First-principles data

GdMnRuGe2 [I-4m2], biaxially strained by +1% in the (001) plane / PBEsol / lattice constant a 4.047 Å / lattice constant c 10.48 Å / density 8.867 g/cm³ / mean distance to the nearest neighbour 2.574 Å / shortest distance from Gd to its first shell of neighbours 3.129 Å / longest distance from Gd to its first shell of neighbours 3.311 Å
La4Cu4As3P [Imm2] / r2SCAN / lattice constant a 4.116 Å / lattice constant b 17.22 Å / lattice constant c 7.140 Å / density 6.991 g/cm³ / mean distance to the nearest neighbour 2.625 Å / shortest distance from P to its first shell of neighbours 2.307 Å
BaCrS2 [P4/nmm], biaxially strained by +3% in the (001) plane / PBEsol / lattice constant a 4.670 Å / lattice constant c 8.847 Å / density 4.363 g/cm³ / mean distance to the nearest neighbour 2.543 Å / shortest distance from Cr to its first shell of neighbours 2.342 Å / longest distance from Cr to its first shell of neighbours 2.450 Å
Pb2MgSe3 [Immm], +1% biaxial strain in the (001) plane / HSE06 / lattice constant a 4.185 Å / lattice constant b 6.099 Å / lattice constant c 12.62 Å / density 6.967 g/cm³ / mean distance to the nearest neighbour 2.875 Å / shortest distance from Se to its first shell of neighbours 2.775 Å
SnSiC2 [Pmm2] / r2SCAN+rVV10 / lattice constant a 2.616 Å / lattice constant b 3.090 Å / lattice constant c 7.497 Å / density 4.681 g/cm³ / mean distance to the nearest neighbour 1.840 Å
SnPt2S2Se4 [P3m1] / r2SCAN+D3(BJ) / lattice constant a 3.700 Å / lattice constant c 16.57 Å / density 7.515 g/cm³ / mean distance to the nearest neighbour 2.526 Å / shortest distance from S to its first shell of neighbours 2.433 Å / longest distance from S to its first shell of neighbours 2.590 Å
Hf2Ni4ZnGa [P-3m1], under uniaxial strain of +0.8% in the [1-100] direction / r2SCAN / lattice constant a 4.058 Å / lattice constant c 7.932 Å / density 10.73 g/cm³ / mean distance to the nearest neighbour 2.487 Å / shortest distance from Ga to its first shell of neighbours 2.431 Å / longest distance from Ga to its first shell of neighbours 2.444 Å
WTiSn2Se8 [C2/m], +0.5% biaxial strain in the (001) plane / r2SCAN / lattice constant a 13.13 Å / lattice constant b 7.863 Å / lattice constant c 7.197 Å / density 5.880 g/cm³ / mean distance to the nearest neighbour 2.583 Å / shortest distance from Sn to its first shell of neighbours 2.748 Å
Cs2Cu2ZrTe4 [C222] / HSE06 / lattice constant a 6.287 Å / lattice constant b 15.72 Å / lattice constant c 6.337 Å / density 5.274 g/cm³ / mean distance to the nearest neighbour 2.962 Å
Ta3MoN2 [P3m1] / r2SCAN / lattice constant a 3.070 Å / lattice constant c 9.624 Å / density 14.10 g/cm³ / mean distance to the nearest neighbour 2.157 Å / shortest distance from Mo to its first shell of neighbours 2.139 Å / longest distance from Mo to its first shell of neighbours 2.139 Å
Cr2NbWN4 [P3m1] / r2SCAN / lattice constant a 3.158 Å / lattice constant c 10.40 Å / density 8.073 g/cm³ / mean distance to the nearest neighbour 1.915 Å / shortest distance from W to its first shell of neighbours 2.000 Å / longest distance from W to its first shell of neighbours 2.139 Å
Hf2Ti2PdCu [Cmmm], biaxially strained by -1.2% in the (001) plane / r2SCAN / lattice constant a 4.289 Å / lattice constant b 11.02 Å / lattice constant c 4.361 Å / density 10.03 g/cm³ / mean distance to the nearest neighbour 2.778 Å / shortest distance from Cu to its first shell of neighbours 2.763 Å
wolframite-type NiWO4, biaxially strained by -1% in the (010) plane / r2SCAN / lattice constant a 4.540 Å / lattice constant b 5.717 Å / lattice constant c 4.870 Å / density 8.053 g/cm³ / mean distance to the nearest neighbour 1.876 Å / shortest distance from O to its first shell of neighbours 1.809 Å; vs measured: NiWO4 (P2/c): a = 4.599, b = 5.661, c = 4.907 Å (powder, on the paper's own axes)
CdZrO3 [Pnma], at 5 GPa / HSE06 / lattice constant a 5.647 Å / lattice constant b 7.960 Å / lattice constant c 5.478 Å / density 6.788 g/cm³ / mean distance to the nearest neighbour 2.116 Å / shortest distance from O to its first shell of neighbours 2.077 Å
RuCo2IrRh2Al6 [Pmm2], Pmm2 atomic arrangement with 50% mixed pairs / r2SCAN / lattice constant a 2.948 Å / lattice constant b 5.862 Å / lattice constant c 8.779 Å / density 8.524 g/cm³ / mean distance to the nearest neighbour 2.511 Å
Cs2MnF5 [P4/mmm], biaxially strained by +1% in the (001) plane / PBEsol (remark: not the ground state) / lattice constant a 6.346 Å / lattice constant c 4.253 Å / density 4.030 g/cm³ / mean distance to the nearest neighbour 2.209 Å / shortest distance from Mn to its first shell of neighbours 1.864 Å / longest distance from Mn to its first shell of neighbours 1.864 Å; vs measured: unstrained Cs2MnF5 (P4/mmm): a = 6.42, c = 4.229 Å (298 K, X-ray diffraction)